NdTe2Se (Cmcm): calculated and measured properties

Volume. Calculations give 28.97 Å³/atom with rev-vdW-DF2, 29.04 Å³/atom with r2SCAN+rVV10 and 28.92 Å³/atom with optB86b-vdW. In the lab it is 28.31 Å³/atom (diffraction).